DFT results

- BeSc₂P₂S (space group P6̄m2, hexagonal), at a pressure of 3 GPa: DFT-PBE volume per atom 20 Å³/atom
- 2H-WSSe: rev-vdW-DF2 volume per atom 19 Å³/atom
- zirconium niobium silicide ZrNbSi₄ (space group Amm2, orthorhombic): SevenNet-0 (machine-learned potential) volume per atom 16 Å³/atom
- SbGa₄As₅ (space group I4̄, tetragonal): PET-OMat-S+D3(BJ) (machine-learned potential) volume per atom 25 Å³/atom
- YNbO4 (space group I-4m2), +1.2% biaxial strain in the (100) plane: MACE-MPA-0 (machine-learned potential) volume per atom 16 Å³/atom; vs experimental value: unstrained YNbO4 (C2/c): volume 12.22 Å³/atom (diffraction)
- In₅AsSb₄ (space group R3m, rhombohedral): PET-OMat-S (machine-learned potential) volume per atom 35 Å³/atom
- Sc-Fe compound ScFe₅ (space group P6/mmm, hexagonal), at a pressure of 2 GPa: DFT-PBE volume per atom 13 Å³/atom
- antifluorite dimagnesium plumbide: vdW-DF2 volume per atom 30 Å³/atom; vs experimental value: volume 26.62 Å³/atom (diffraction)
- Ga2AlAs3 (space group Imm2), -1% biaxial strain in the (001) plane: PET-OMAD-S+D3(BJ) (machine-learned potential) volume per atom 22 Å³/atom
- HfSiO4 (space group Pmc21): DFT-PBE volume per atom 17 Å³/atom; vs experimental value: HfSiO4 (I41/amd): volume 10.73 Å³/atom (diffraction)
- zinc-blende gallium monoarsenide, -1% axial strain in the [001] direction: MACE-MPA-0 (machine-learned potential) volume per atom 24 Å³/atom; vs experimental value: unstrained GaAs (F-43m): volume 22.59 Å³/atom (diffraction)
- magnesium cadmium zinc oxide MgCdZn₂O₄ (space group Amm2, orthorhombic), (001)-plane biaxial strain: -2.4%: MACE-MPA-0+D3(BJ) (machine-learned potential) volume per atom 13 Å³/atom